When TiNbN2 (P4/mmm) (+1.6% biaxial strain in the (001) plane, other dimensions held) is calculated with mBEEF, the density of states within about 0.2 eV of the Fermi level is 0.472 states/eV per atom, the mean Fermi velocity is 7.801 10⁵ m/s and the mean in-plane stress, positive in tension is 11.14 GPa.
When CrPt4 (P-1) (-2.4% biaxial strain in the (100) plane) is calculated with MGGAC, the net moment is 0.00 μB/atom.
When BaCaSnO4 (Cmc21) is calculated with rigid-ion Morse (force field), the volume is 15.1 Å³/atom.
We ran GGA-PBEsol on monoclinic tin niobate (C2/c, No. 15) (-2.4% uniaxial strain parallel to [100]) and found that its volume is 12.7 Å³/atom. As measured, unstrained SnNb2O6 (C2/c) has a volume of 12.87 Å³/atom (diffraction).
We ran HSE06 on rhombohedral Ba6Mo2N6O (R-3, No. 148) and found that its volume is 22.2 Å³/atom.
We ran HSE06 on orthorhombic Ti2FeIr2PdZnGa (I212121, No. 24) and found that its calculated band gap is 0.00 eV.
When monoclinic Ba2GeS3 (C2/c, No. 15) (in the unit cell of Sr2GeS3) is calculated with HSE06, the onset of strong absorption (10 per μm) is 3.090 eV, the reflectance at 589 nm is 21.91 %, the refractive index at 589 nm is 2.760, the extinction coefficient at 589 nm is 0.000, the refractive index at 193 nm is 1.581 and the extinction coefficient at 193 nm is 1.702.
We ran r²SCAN on rhombohedral MgZn4S3Te2 (R3m, No. 160) and found that its hole mass (harmonic mean over directions) is 0.417 m_e.
When Bi4Zr3O12 (I4/mmm) is calculated with rev-vdW-DF2, the hole mass (harmonic mean over directions) is 1.667 m_e.
We ran LDA on orthorhombic Ga3AlPBi3 (Pmm2, No. 25) and found that its calculated band gap is 0.00 eV.
We ran r²SCAN on CaCdPH (P63mc) (-2% biaxial strain in the (0001) plane) and found that its hole mass (harmonic mean over directions) is 0.523 m_e, its energy relative to the unstrained cell is 6.122 meV/atom and its mean in-plane stress, positive in tension is -2.538 GPa.
We ran GGA-PBEsol on orthorhombic Ce3Pt4Ge2Si2 (Immm, No. 71) (at a pressure of 1.5 GPa) and found that its volume is 18.8 Å³/atom.
We ran PET-OMat-S (machine-learned potential) on Ca2VO3 (Immm) and found that its shear modulus (Hill average) is 80.49 GPa, its Young's modulus (Hill average) is 195.8 GPa, its Poisson's ratio (Hill average) is 0.216, its longitudinal speed of sound in a polycrystal is 7.598 km/s, its transverse speed of sound in a polycrystal is 4.570 km/s and its elastic Debye temperature is 642.3 K.
We ran SevenNet-l3i5 (machine-learned potential) on monoclinic Ti2NbWCo4Al4 (Cm, No. 8) and found that its shear modulus (Hill average) is 41.60 GPa, its Young's modulus (Hill average) is 115.4 GPa, its Poisson's ratio (Hill average) is 0.387, its longitudinal speed of sound in a polycrystal is 5.605 km/s, its transverse speed of sound in a polycrystal is 2.404 km/s and its elastic Debye temperature is 337.4 K.
We ran r²SCAN on trigonal Au7Ni2 (P-31m, No. 162) and found that its volume is 16.1 Å³/atom.
We ran HSE06 on monoclinic Mn3WO8 (P2, No. 3) (remark: not the ground state) and found that its largest spin moment on one atom is 3.783 μB.
When tetragonal Pt5Ni4Co (P4/mmm, No. 123) (strained +3.6% in shear between [110] and [001]) is calculated with r²SCAN, the net moment is 0.73 μB/atom.
We ran vdW-DF-cx on trigonal CuZnO2 (P3m1, No. 156) (ε = +2% along [1-100], all other strain components zero) and found that its density of states within about 0.2 eV of the Fermi level is 0.748 states/eV per atom, its mean Fermi velocity is 2.002 10⁵ m/s, its energy relative to the unstrained cell is 3.052 meV/atom and its uniaxial stress, positive in tension is 3.629 GPa.
We ran BLYP on trigonal BaFeRhO6 (P312, No. 149) (at a pressure of 1.5 GPa) (remark: doubtful) and found that its volume is 14.6 Å³/atom.
When hexagonal Cu2Sn (P63/mmc, No. 194) is calculated with PET-OMAD-S (machine-learned potential), the volume is 15.4 Å³/atom.
When tetragonal Cs3Cu2I (P4/mmm, No. 123) (in the unit cell of Cs3Au2I) is calculated with vdW-DF2, the shear modulus (Hill average) is 6.04 GPa, the Young's modulus (Hill average) is 15.19 GPa, the elastic constant C11 is 20.34 GPa, the elastic constant C12 is 5.70 GPa and the elastic constant C13 is 5.64 GPa.
When monoclinic Co3PtCu4 (P2/m, No. 10) ((001) in-plane biaxial strain of +1.6%) is calculated with r²SCAN, the calculated band gap is 0.00 eV.
When μ-Nb6Fe7 (R-3m) is calculated with GGA-PBEsol, the density of states within about 0.4 eV of the Fermi level is 1.191 states/eV per atom, the spin polarisation near the Fermi level is -6.95 % and the largest spin moment on one atom is 1.270 μB.
When L12 Pt3Ag (-0.5% uniaxial strain parallel to [110]) is calculated with r²SCAN (remark: doubtful), the density of states within about 0.2 eV of the Fermi level is 0.888 states/eV per atom.